Calculated properties

MACE-MPA-0 (machine-learned potential) gives MgZn5Se6 [Cm] a shear modulus (Hill average) of 23.05 GPa and a Young's modulus (Hill average) of 60.63 GPa.

PET-OMAD-S (machine-learned potential) gives Cu2STe [P3m1] a shear modulus (Hill average) of 10.46 GPa, a Young's modulus (Hill average) of 29.97 GPa, an elastic constant C11 of 81.81 GPa, an elastic constant C12 of 67.16 GPa, an elastic constant C13 of 67.59 GPa and an elastic constant C33 of 112.0 GPa.

Stillinger-Weber (force field) predicts that Hg3S2Se [Cc] has a shear modulus (Hill average) of 22.23 GPa, a Young's modulus (Hill average) of 59.61 GPa, a highest zone-centre vibration of the computed cell of 344.4 cm⁻¹ and an energy relative to the Imm2 order of -0.020 meV/atom.

LDA predicts that rock-salt NaCl [Fm-3m] has a shear modulus (Hill average) of 17.93 GPa, a Young's modulus (Hill average) of 45.36 GPa, an elastic constant C11 of 70.71 GPa, an elastic constant C12 of 12.82 GPa and an elastic constant C44 of 12.88 GPa. As measured, it has a shear modulus of 15 GPa (halite), a Young's modulus of 40 GPa (polycrystal, hot forged), a C11 of 49.36 GPa, a C12 of 12.7 GPa (single crystal, 298 K, adiabatic) and a C44 of 12.8 GPa (B1 rocksalt, 300 K, earlier experiment).

PET-OMAD-S (machine-learned potential) predicts that As5Ga7PSb [R3m] has a shear modulus (Hill average) of 35.94 GPa, a Young's modulus (Hill average) of 90.50 GPa, a Poisson's ratio (Hill average) of 0.259, a Vickers hardness (empirical estimate) of 5.428 GPa, a longitudinal speed of sound in a polycrystal of 4.603 km/s and a transverse speed of sound in a polycrystal of 2.625 km/s.

PET-OMAD-S+D3(BJ) (machine-learned potential) gives C8Si7Sn [Pm] a shear modulus (Hill average) of 153.8 GPa, a Young's modulus (Hill average) of 370.2 GPa, a Poisson's ratio (Hill average) of 0.204, a Vickers hardness (empirical estimate) of 23.22 GPa, a longitudinal speed of sound in a polycrystal of 10.22 km/s and a transverse speed of sound in a polycrystal of 6.234 km/s.

PET-OMat-S (machine-learned potential) predicts that CoCu5MnPd [Pmm2] has a shear modulus (Hill average) of 51.49 GPa, a Young's modulus (Hill average) of 137.5 GPa, a Poisson's ratio (Hill average) of 0.335, a longitudinal speed of sound in a polycrystal of 4.798 km/s, a transverse speed of sound in a polycrystal of 2.392 km/s and an elastic Debye temperature of 345.1 K.

PET-OMat-S (machine-learned potential) predicts that InGaPAs [Pmm2] has a shear modulus (Hill average) of 33.53 GPa, a Young's modulus (Hill average) of 84.58 GPa, a Poisson's ratio (Hill average) of 0.261, a Vickers hardness (empirical estimate) of 5.063 GPa, a longitudinal speed of sound in a polycrystal of 4.644 km/s and a transverse speed of sound in a polycrystal of 2.640 km/s.

rigid-ion Morse (force field) gives MgO6Zn5 [Cm] a shear modulus (Hill average) of 37.53 GPa and a Young's modulus (Hill average) of 103.6 GPa.

SevenNet-0 (machine-learned potential) predicts that CoNiTiY [Pmc2_1] has a shear modulus (Hill average) of 20.12 GPa and a Young's modulus (Hill average) of 56.88 GPa.

MACE-MPA-0 (machine-learned potential) gives GeTiCSn [Pmm2] (remark: doubtful: it relaxed to a cell whose proportions differ from the given one's by over 8%) a shear modulus (Hill average) of 20.81 GPa and a Young's modulus (Hill average) of 56.67 GPa.

MACE-MPA-0 (machine-learned potential) gives Pb2ZrTiO6 (lead zirconate titanate 50/50) [P4mm] a shear modulus (Hill average) of 19.35 GPa, a Young's modulus (Hill average) of 52.27 GPa, an elastic constant C11 of 203.6 GPa, an elastic constant C12 of 59.36 GPa, an elastic constant C13 of 64.75 GPa and an elastic constant C33 of 39.87 GPa. In experiments on PbZr0.5Ti0.5O3 (alloy), the shear modulus is 30 GPa (ceramic, sample possibly porous).

MACE-MPA-0 (machine-learned potential) predicts that AsBi4 [I4/mmm] (remark: doubtful: it relaxed to a cell whose proportions differ from the given one's by over 8%) has a shear modulus (Hill average) of 8.72 GPa, a Young's modulus (Hill average) of 24.40 GPa, an elastic constant C11 of 42.57 GPa, an elastic constant C12 of 35.24 GPa, an elastic constant C13 of 41.75 GPa and an elastic constant C33 of 55.40 GPa.

PBEsol gives ScTaO4 (scandium orthotantalate) [Pc] a shear modulus (Hill average) of 98.19 GPa, a Young's modulus (Hill average) of 249.5 GPa, a Poisson's ratio (Hill average) of 0.271, a longitudinal speed of sound in a polycrystal of 6.469 km/s and a transverse speed of sound in a polycrystal of 3.627 km/s.

PET-OMat-S (machine-learned potential) predicts that cristobalite-like boron orthophosphate has a shear modulus (Hill average) of 68.00 GPa, a Young's modulus (Hill average) of 148.2 GPa, an elastic constant C11 of 154.4 GPa, an elastic constant C12 of -38.47 GPa, an elastic constant C13 of 44.85 GPa and an elastic constant C33 of 163.1 GPa.

GFN1-xTB (tight binding) gives AlAs3Ga2 [P3m1] a shear modulus (Hill average) of 28.22 GPa, a Young's modulus (Hill average) of 72.74 GPa, an elastic constant C11 of 98.91 GPa, an elastic constant C12 of 37.61 GPa, an elastic constant C13 of 34.31 GPa and an elastic constant C33 of 106.3 GPa.

PET-OMat-S (machine-learned potential) gives Cd3Mg2S4Se [R3m] a shear modulus (Hill average) of 17.73 GPa, a Young's modulus (Hill average) of 47.74 GPa, an elastic constant C11 of 80.50 GPa, an elastic constant C12 of 40.02 GPa, an elastic constant C13 of 34.51 GPa and an elastic constant C33 of 87.07 GPa.

MACE-MPA-0 (machine-learned potential) gives AlN4Sc3 [P-6m2] a shear modulus (Hill average) of 71.18 GPa, a Young's modulus (Hill average) of 186.5 GPa, a Poisson's ratio (Hill average) of 0.310, a longitudinal speed of sound in a polycrystal of 8.494 km/s, a transverse speed of sound in a polycrystal of 4.457 km/s and an elastic Debye temperature of 637.4 K.

PET-OMat-S (machine-learned potential) gives B2 AlCo [Pm-3m] a shear modulus (Hill average) of 101.8 GPa, a Young's modulus (Hill average) of 256.0 GPa, an elastic constant C11 of 260.2 GPa, an elastic constant C12 of 133.9 GPa, an elastic constant C44 of 140.2 GPa and a Poisson's ratio (Hill average) of 0.258. Measurements on AlCo (Pm-3m) find a Young's modulus of 300 GPa.

MACE-MPA-0 (machine-learned potential) gives B5LaP [P4mm] a shear modulus (Hill average) of 68.33 GPa, a Young's modulus (Hill average) of 181.3 GPa, an elastic constant C11 of 372.3 GPa, an elastic constant C12 of 87.45 GPa, an elastic constant C13 of 88.23 GPa and an elastic constant C33 of 301.4 GPa.

MACE-MPA-0 (machine-learned potential) gives Al2AsGa2Sb3 [R3m] a shear modulus (Hill average) of 25.94 GPa, a Young's modulus (Hill average) of 66.80 GPa, an elastic constant C11 of 92.34 GPa, an elastic constant C12 of 35.10 GPa, an elastic constant C13 of 28.94 GPa and an elastic constant C33 of 101.4 GPa.

SevenNet-l3i5 (machine-learned potential) predicts that Mg6O7Zn [C2/m] has a shear modulus (Hill average) of 92.38 GPa, a Young's modulus (Hill average) of 228.2 GPa, a Poisson's ratio (Hill average) of 0.235, a longitudinal speed of sound in a polycrystal of 8.223 km/s, a transverse speed of sound in a polycrystal of 4.840 km/s and an elastic Debye temperature of 748.2 K.

PET-OMat-S (machine-learned potential) gives InSb (indium monoantimonide) [Immm] a shear modulus (Hill average) of 25.00 GPa, a Young's modulus (Hill average) of 63.56 GPa and an energy relative to the zinc blende structure of 110.3 meV/atom. When InSb (F-43m) is measured, the shear modulus is 22.1 GPa (isotropic average of measured elastic constants). When InSb (zincblende, F-43m) is measured, the Young's modulus is 61.9 GPa (isotropic polycrystal average).

LDA gives AlP2Sc [P3m1] a shear modulus (Hill average) of 16.06 GPa, a Young's modulus (Hill average) of 45.02 GPa, an elastic constant C11 of 106.7 GPa, an elastic constant C12 of 56.84 GPa and an elastic constant C13 of 63.10 GPa.